With r2SCAN+rVV10, we obtain for L12 Rh3V (+0.8% (001) biaxial strain) a mean atomic volume of 13.5 Å^3/atom. Experimentally, unstrained Rh3V (Pm-3m) has a volume of 13.55 Å³/atom (diffraction).
Calculations on WZr2Si2 (P4/mbm) with rev-vdW-DF2 yield a mean atomic volume of 17.0 Å^3/atom.
Calculations on full-Heusler Co2MnGe (+1.5% (001) biaxial strain) with r²SCAN yield a mean atomic volume of 11.6 Å^3/atom.
Calculations on NaCl-type indium(III) phosphide (pressurized to 1 GPa) with vdW-DF3-opt2 yield a mean atomic volume of 20.8 Å^3/atom. When InP (F-43m) at ambient pressure is measured, the volume is 25.41 Å³/atom (diffraction).
With GGA-PBEsol, we obtain for PdNiPt8La2 (P6/mmm) (-1% (10-10) biaxial strain) a mean atomic volume of 17.6 Å^3/atom.
With GGA-PBEsol, we obtain for Ga2PtSrSi (I4mm) (pressurized to 2.5 GPa) a mean atomic volume of 18.9 Å^3/atom.
Calculations on LiNbO3-type ZnTiO3 (R3c) with r²SCAN yield a mean atomic volume of 10.3 Å^3/atom.
Calculations on Sn2Fe2Y (I4/mmm) with r²SCAN yield a mean atomic volume of 20.5 Å^3/atom.
Calculations on C10H14O4Pt (P-1) with HSE06+D3 yield a mean atomic volume of 9.3 Å^3/atom. Experimentally, it has a volume of 9.54 Å³/atom (200 K, diffraction).
With MS-PBEl, we obtain for A15 AuV3 (+1% strain applied along the [001] axis) a mean atomic volume of 14.2 Å^3/atom. In the lab, unstrained AuV3 (Pm-3m) shows a volume of 15.57 Å³/atom (diffraction).
With PET-OMat-S+D3(BJ) (machine-learned potential), we obtain for magnesium indium selenide (I-4) a mean atomic volume of 27.8 Å^3/atom.
Calculations on Sn4AuCu2 (R-3m) (pressurized to 2.5 GPa) with GGA-PBEsol yield a mean atomic volume of 20.3 Å^3/atom.
Calculations on In2BaO4 (I4/mmm) with MACE-MPA-0+D3(BJ) (machine-learned potential) yield a mean atomic volume of 15.4 Å^3/atom. In experiments on In2BaO4 (P21/c), the volume is 14.68 Å³/atom (diffraction).
Calculations on SbVO4 (Cmc21) with r²SCAN yield a mean atomic volume of 12.9 Å^3/atom.
With rev-vdW-DF2, we obtain for Ti2Hf3Se9Te (P3m1) (-4.5% strain applied along the [11-20] axis) a mean atomic volume of 23.4 Å^3/atom.
Calculations on Ni3RhPt2 (P3m1) with r²SCAN yield a mean atomic volume of 13.1 Å^3/atom.